First-principles data

At the DFT (PBEsol) level, cubic InAlO3 (No. 221) shows a mean atomic volume of 10 Å3/atom.
At the r2SCAN meta-GGA level, monoclinic ScNbS4 (No. 13) shows a mean atomic volume of 21 Å3/atom.
At the AM05 level, Mg3AgCu2 (P-3m1) shows a mean atomic volume of 16 Å3/atom.
At the DFT-LDA level, rhombohedral CdS (No. 160) shows a mean atomic volume of 24 Å3/atom. As measured, CdS (F-43m) has a volume of 24.81 Å³/atom (diffraction).